First-principles data

Al2O3 (Cmc21) (+3% biaxial strain in the (001) plane) was studied in HSE06 hybrid DFT, where its calculated E$_g$^dir equals 5.741 eV. Measurements on unstrained Al2O3 (hR10, R-3c) find a band gap of 8.7 eV (ceramic, >99% purity).

Within r2SCAN meta-GGA, BAl4As5 (I-4) is found to have a calculated E$_g$^dir of 2.144 eV.

wurtzite BeS (P = 4 GPa) was studied in HSE12s, where its calculated E$_g$^dir equals 6.296 eV.

Within HSE06 hybrid DFT, tetragonal AgBSiO$_4$ (I$\bar{4}$) is found to have a calculated E$_g$^dir of 4.978 eV.

Ag2ZnGeS3Te (Cm) (on the lattice of Ag2ZnSnS3Te) was studied in HSE06 hybrid DFT, where its calculated E$_g$^dir equals 1.008 eV.

monoclinic CsZnAs (C2/m) (P = 1 GPa) was studied in r2SCAN0, where its calculated E$_g$^dir equals 2.725 eV.

Within HSE06 hybrid DFT, cubic Mg$_2$SiO$_4$ (Fd$\bar{3}$m) ((110)-plane biaxial strain: +2%) is found to have a calculated E$_g$^dir of 6.571 eV. In the lab, unstrained Mg2SiO4 (forsterite, Pnma) shows a band gap of 8.8 eV.

B2 Ba1 Mg1 O5 (C2, monoclinic) (+1% (100) biaxial strain) was studied in HSE06 hybrid DFT, where its calculated E$_g$^dir equals 6.409 eV, its strain energy equals 0.892 meV atom⁻¹ and its direction-averaged in-plane stress σ$_{ip}$ (positive for tension) equals 1.065 GPa.

Within PBEsol+U, CdZn3Te4 (P-4m2) is found to have a calculated E$_g$^dir of 1.192 eV.

Ga7AlP8 (R3m) was studied in r2SCAN meta-GGA, where its calculated E$_g$^dir equals 2.087 eV.

anatase TiO2 (I41/amd) (+1.6% biaxial strain in the (001) plane, other dimensions held) was studied in HSE06 hybrid DFT, where its calculated E$_g$^dir equals 3.791 eV. Experiment gives unstrained TiO2 (anatase, I41/amd) a smallest direct gap of 3.98 eV (experiment quoted from earlier work).

Within HSE06 hybrid DFT, monoclinic SnZnSe$_2$ (Cm) is found to have a calculated E$_g$^dir of 2.071 eV.

Within HSE06 hybrid DFT, trigonal Rb$_2$NaTa$_3$O$_9$ (P$\bar{3}$m1) (constrained to the K$_2$NaTa$_3$O$_9$ lattice) is found to have a calculated E$_g$^dir of 3.831 eV.

Within HSE06 hybrid DFT, cubic Rb$_3$As (Fm$\bar{3}$m) is found to have a calculated E$_g$^dir of 1.113 eV.

tetragonal Ga$_2$AlP$_2$Sb (I$\bar{4}$m2) (P = 1.5 GPa) was studied in HSE06 hybrid DFT, where its calculated E$_g$^dir equals 1.349 eV.

KScTi2O6 (Imm2) (on the lattice of KScHf2O6) was studied in DD-r2SCANH, where its calculated E$_g$^dir equals 4.175 eV.

Within HSEsol, tetragonal K$_2$MgCdAs$_2$ (P$\bar{4}$m2) is found to have a calculated E$_g$^dir of 1.199 eV.

Within r2SCAN meta-GGA, monoclinic Ga$_2$AlP$_2$As (Cm) (ε = +1.6% along [100], all other strain components zero) is found to have a calculated E$_g$^dir of 1.663 eV.

ScGaBi2S6 (Pm) was studied in v2-sregTM, where its calculated E$_g$^dir equals 1.163 eV.

orthorhombic TeO$_2$ (Fdd2) (under +1.5% shear between [100] and [010]) was studied in r2SCANh, where its calculated E$_g$^dir equals 5.151 eV. Experiment gives unstrained TeO2 (alpha-TeO2 (paratellurite), P41212) a smallest direct gap of 3.79 eV (powder, diffuse reflectance spectroscopy).

cubic BaSrMgMoO$_6$ (F$\bar{4}$3m) was studied in HSE06 hybrid DFT, where its calculated E$_g$^dir equals 3.503 eV.

monoclinic Ag$_2$TlInI$_4$ (P2/m) (constrained to the Na$_2$TlInI$_4$ lattice) was studied in GAM, where its calculated E$_g$^dir equals 1.879 eV.

Within HSE06 hybrid DFT, trigonal RbTlS (P3m1) is found to have a calculated E$_g$^dir of 2.225 eV.

tetragonal Cs$_3$Ag$_2$Br (P4/mmm) was studied in HSE06 hybrid DFT, where its calculated E$_g$^dir equals 1.250 eV.

CuBTeSe (Cc) was studied in HSE06 hybrid DFT, where its calculated E$_g$^dir equals 1.943 eV, its hole conductivity effective mass (directional harmonic mean) equals 0.253 m_e, its G$_H$ equals 47.35 GPa, its VRH-averaged elastic modulus E equals 119.1 GPa, its VRH Poisson's ratio equals 0.258 and its longitudinal wave velocity of the polycrystalline aggregate equals 4.894 km/s.

Within HLE17, rhombohedral Sb$_2$ScAlO$_6$ (R3m) is found to have a calculated E$_g$^dir of 4.111 eV.

Within HSEsol, monoclinic InGaB$_2$As$_3$Sb (Cm) (remark: doubtful) is found to have a calculated E$_g$^dir of 0.336 eV.

Within HSE06 hybrid DFT, rhombohedral MgZn$_4$SSe$_4$ (R3m) (P = 4.5 GPa) is found to have a calculated E$_g$^dir of 2.829 eV.

wurtz-stannite Cu$_2$CdSiSe$_4$ was studied in DD-PBE0, where its calculated E$_g$^dir equals 1.310 eV.

Within PBEsol+D3, trigonal Al$_2$BP$_3$ (P3m1) is found to have a calculated E$_g$^dir of 1.222 eV.

Within DD-r2SCANH, rhombohedral InAl$_3$N$_4$ (R3m) ((0001)-plane biaxial strain: +1.2%) is found to have a calculated E$_g$^dir of 3.059 eV.

rhombohedral Cu$_3$VS$_3$Se (R3m) (uniaxial strain ε = -0.75% along [11$\bar{2}$0]) was studied in HSE06 hybrid DFT, where its calculated E$_g$^dir equals 2.304 eV, its strain energy equals 0.191 meV atom⁻¹ and its uniaxial stress (tension positive) equals -0.382 GPa.